DFT results

We ran DFT-r2SCAN on La3In7 (Cmmm) and found that its calculated energy band gap is 0.00 eV.
We ran DFT-r2SCAN on the (015) facet of NbW2B4 (Immm) and found that its work function is 4.55 eV.
We ran DFT-PBEsol on Sr2SnBi2 (Immm) and found that its enthalpy of formation is -0.69 eV per atom.
When Ca2AlSi3 (Imm2) is calculated with DFT-r2SCAN, the r2SCAN electron-phonon resistivity at room temperature in the lowest-resistivity direction, including any SOC correction is 24.68 uOhm cm.
We ran DFT-HSE06 on CdZn4Te4S (Imm2) and found that its calculated smallest direct gap is 2.02 eV.
When ZnV3O7 (Pnma) is calculated with r2SCAN+U, the magnetic moment per atom is 0.27 Bohr magnetons per atom.
When Sr3Al2As4 (C2/c) is calculated with PBEsol, on the structure from r2SCANh, of the electrons alone, at long wavelengths, the refractive index n (PBEsol) is 3.082 and the PBEsol birefringence is 0.154.
When InPS4 (I-4) is calculated with DFT-HSE06, the static k value is 7.9.
We ran DFT-r2SCAN on the (11-20) facet of Mn2Pd4AlSn (R-3m) and found that its surface energy σ is 1.25 J m⁻².
When Gd2ICl5 (Pm) is calculated with DFT-r2SCAN, the incompressibility is 15 GPa.
We ran DFT-r2SCAN on VCoSi (Pnma) and found that its volume is 11.9 Å3/atom. Experiment gives it a volume of 12.23 Å³/atom (293 K, diffraction).
When Sr2ZnO3 (C2/c) is calculated with DFT-r2SCAN, the ρ is 5.30 g cm⁻³, the formation energy with respect to competing phases is 10 meV/atom and the cohesive energy is 4.79 eV per atom.